Computed values

Q: What does DFT-HSE06 give for a (110) slab of SiCO₄ [C222₁, #20] (film 4.5 angstroms in thickness)?
A: The calculated direct band gap is 8.464 eV.

Task: estimate the DFT-PBEsol result for chalcopyrite LiGaTe₂ [I4̄2d, #122].
Answer: density 4.673 g/cm³, average nearest-neighbor distance 2.652 angstrom, unit-cell edge length a 6.334 angstrom, lattice parameter c 11.76 angstrom and mean interatomic distance between lithium and its 4 nearest neighbouring atoms 2.736 angstrom
Measurements on it find a = 6.338, c = 11.701 Å (chalcopyrite, 300 K, powder XRD).

Q: What does DFT-PBE give for cubic AlSb?
A: The atomic volume is 30.3 A^3/atom.
Experiment gives it a volume of 28.86 Å³/atom (diffraction).

Task: estimate the PBE+D3(BJ) result for Ta substituting for Nb in WNbSe2Te2 [P3m1] (1 in 4).
Answer: substitutional energy 0.22 eV

Task: estimate the DFT-PBEsol result for a neutral Si vacancy (site 9 of 9) in GeSi9 [Cm] (30-atom cell).
Answer: average nearest-neighbor outward relaxation at the defect site -0.329 angstrom and largest displacement magnitude among host-lattice atoms 0.457 angstrom

Task: estimate the PET-OMat-S (machine-learned potential) result for ordered CdSe₀.₇₅Te₀.₂₅ [Amm2, #38].
Answer: heat of formation -0.57 eV/atom

Task: estimate the DFT-PBE result for a (112̄0) slab of 2H-LiNbS₂ (film 6.7 angstroms in thickness) (remark: doubtful: it includes the strain energy of another functional's geometry).
Answer: surface energy 1.48 J m⁻²

Task: estimate the DFT-PBEsol result for ordered MgSn₀.₅Si₀.₅N₂ [Pc, #7].
Answer: electron effective mass m* 0.27 m_e